{"compound": "hcp Mg", "space_group": "P63/mmc", "system": "+3% biaxial strain in the (10-10) plane", "method": "EAM (force field)", "average volume per atom [Å^3/atom]": 24, "experimental value": "unstrained Mg (P63/mmc): volume 23.79 Å³/atom (diffraction)"}
{"compound": "Al₂TaTi", "space_group": "#123", "method": "DFT-PBEsol", "room-temperature resistivity [uOhm cm]": 16}
{"compound": "PbBa₃Se₄", "space_group": "#221", "method": "DFT-PBE", "remark": "doubtful", "hole conductivity effective mass (directional harmonic mean) [m_e]": 0.553, "ω_max(Γ) of the simulation cell [cm-1]": 124.6}
{"compound": "WTiC", "space_group": "#160", "method": "MACE-MPA-0 (machine-learned potential)", "ΔE_f [eV per atom]": -0.4}